Calculated properties

| Formula | Symmetry | System | Functional | Result | experiment |
|---|---|---|---|---|---|
| ordered W0.25Mo0.75S3 | - | atomically thin sheet | GGA-PBEsol | average DOS within approximately ±0.2 eV of the Fermi level 0.349 states/eV per atom | - |
| ordered Mg0.25Zn0.75S | #156 | - | GGA-PBE | calculated band gap E_g 2.18 eV | Mg0.25Zn0.75S (alloy, P63mc): band gap = 3.95 eV (film, 300 K, optical transmission) |
| ordered Hf0.5Zr0.5O2 | #47 | - | LAK | m_h* (harmonic average over directions) 1.957 m_0 | - |
| manganese gallium nitride (Mn3GaN) | #221 | +0.8% biaxial strain in the (001) plane | GGA-PBEsol | average volume per atom 10.5 Å³ per atom | unstrained Mn3GaN (Pm-3m): volume = 11.85 Å³/atom (diffraction) |